Computed values

| formula | space group | case | functional | calculated minimum direct band gap [eV] | experiment |
|---|---|---|---|---|---|
| monoclinic AlB₂N₃ | #8 | (010)-oriented surface, 7.9 Å thick film | HSE06@PBE | 3.633 | - |
| Al2CTe | R3m | (11-20) surface, 12.7 Å film | PBE+D3(BJ) | 0.544 | - |
| rhombohedral indium monotelluride | #160 | two-dimensional structure, 3 ML | HSE06@PBE | 1.229 | InTe (P63/mmc): band gap 1.8 eV (film, 2 layers, scanning tunnelling spectroscopy) |
| monoclinic zinc germanium nitride | #14 | (010)-oriented surface, 12.7 Å thick film | HSE06@PBE | 2.917 | bulk ZnGeN2 (Pna21): band gap 3.3 eV (approximate value) |
| monoclinic Pb₃CdTe₄ | #12 | - | HSE06@PBE | 1.411 | - |
| cotunnite (PbCl2) | Pnma | (010) surface, 6.7 Å film | LDA | 2.625 | bulk PbCl2 (orthorhombic, Pnma): band gap 4.86 eV (5 K, from n=1 and n=2 excitons, assumed hydrogenic, exciton series) |
| Bi3SbS3Te3 | Cm | (010) surface, 4.2 Å film | PBEsol | 1.719 | - |
| cubic aluminum nitride | #216 | (110)-oriented surface, 6.2 Å thick film | LDA | 2.646 | AlN (F-43m): smallest direct gap 5.93 eV (film, spectroscopic ellipsometry) |
| tetragonal MgCdSe₂ | #122 | - | PBE0@PBE | 3.147 | - |
| ferroelectric lithium tantalate | #161 | - | HSE06@PBE | 5.595 | smallest direct gap 4.9 eV (298 K) |
| monoclinic gallium oxide | - | (100)-oriented surface, 11.9 Å thick film | PBE+D3 | 2.252 | bulk Ga2O3 (β, C2/m): smallest direct gap 4.9 eV (ARPES) |
| scheelite-type hafnium germanate | - | (001)-oriented surface, 5.3 Å thick film | r2SCAN | 4.417 | - |
| monoclinic ZrSn₂S₃Se₃ | #8 | two-dimensional structure, 1L | LDA | 0.713 | - |
| magnesium telluride | - | (101̄0) thin film, thickness ~12 Å, Se replacing the outermost Te atoms | PBE+D3(BJ) | 2.433 | - |
| monoclinic Sn₂SiGe₃ | #8 | (010)-oriented surface, 8.4 Å layer with hydrogen surface passivation | HSE06 | 1.849 | - |
| HInO2 | Pmn21 | (100) surface, 9.9 Å film | HSE06@PBE | 3.345 | HInO2 (Pmn21): optical gap 3.7 eV (at an unstated temperature, by diffuse reflectance, on a powder) |